AsBiK4Na2 in P-6m2, No. 187 | SevenNet-l3i5 (machine-learned potential) (remark: without LO-TO splitting) | top optical phonon: 161 cm⁻¹
B2BaO6Zr in R-3, No. 148 | DSH | calculated band gap: 8.08 eV
Al5CoNi in Cm, No. 8 | r2SCAN | volume: 13.5 Å³ per atom
I5LiNaRb3 in Imm2, No. 44 | HSE06 | volume: 41.0 Å³ per atom
CNNb2Ru2 in Pm, No. 6 | r2SCAN+SOC | volume: 12.6 Å³ per atom
Pb6SnTe7 in R-3m | r2SCAN+rVV10 | calculated smallest direct gap: 0.857 eV
BIn4Sb5 in R3m, No. 160 | PBEsol | lowest optical phonon at the zone centre (negative if imaginary): 24.68 cm⁻¹
B4N3As in P3m1, -1.2% biaxial strain in the (0001) plane | v2-sregTM | density of states within about 0.2 eV of the Fermi level: 0.179 states/eV per atom
Fr2MgTe2 in Ibam | HSE06 | calculated smallest direct gap: 2.845 eV
AgN2P in I-42d, No. 122 | LDA | calculated smallest direct gap: 2.804 eV
As4HgMgSi2 in I-4, No. 82 | HSE06 | energy of formation: -0.24 eV per atom
thortveitite-type indium disilicate | r2SCAN | bulk modulus: 171 GPa
SrCu4P2 in R-3m, on the lattice of BaCu4P2 | r2SCAN | calculated band gap: 0.00 eV
TaPt in Cmcm, -3% biaxial strain in the (010) plane | BEEF-vdW (remark: doubtful) | energy relative to the unstrained cell: 32.44 meV/atom
BaSr2PbSb2O in I4mm | PBEsol (remark: doubtful: the cell and its end members may not have kept one structure) | energy of mixing from BaSr3Sb2O and BaPb3Sb2O in the I4mm structure: -37.29 meV/atom
cadmium selenide in R3m, No. 160 | HSE06 | calculated band gap: 1.54 eV [experimental value: CdSe (hexagonal (α)): band gap = 1.7 eV (direct)]
CrRu2 in Cmmm, on the lattice of CrAu2 | r2SCAN | density of states within about 0.4 eV of the Fermi level: 1.029 states/eV per atom | highest zone-centre vibration of the computed cell: 200.2 cm⁻¹ | largest spin moment on one atom: 3.691 μB
AlPt4Ti in Cmmm, No. 65, under biaxial strain of +3% in the (001) plane, other dimensions fixed | HSE06 | calculated band gap: 0.00 eV
BaMgAu2Zn in F222 | MACE-MPA-0 (machine-learned potential) | volume: 24.6 Å³ per atom
HfNiBi in F-43m, +3% biaxial strain in the (110) plane, other dimensions held | SevenNet-0 (machine-learned potential) (remark: without LO-TO splitting) | top optical phonon: 157 cm⁻¹
BeHgP4Si2 in I-4, No. 82 | HSE06 | calculated smallest direct gap: 2.149 eV | hole mass (harmonic mean over directions): 0.294 m_e
F6InKNaRb in F-43m, No. 216 | PBEsol | energy of formation: -2.73 eV per atom
Cl6In2PbZn in R3, No. 146 | PBEsol | density: 4.301 g/cm³ | mean distance to the nearest neighbour: 2.619 Å | lattice constant a: 7.330 Å | lattice constant c: 17.80 Å | mean distance from the Zn site to its 6 nearest neighbours: 2.451 Å
tetragonal scheelite bismuth vanadate, uniaxial [001] strain of +2% | r2SCAN+D3(BJ) (remark: without LO-TO splitting) | top optical phonon: 829 cm⁻¹ [experimental value: unstrained BiVO4 (monoclinic scheelite (clinobisvanite), C2/c): highest zone-centre phonon = 826 cm⁻¹ (powder, Raman spectroscopy)]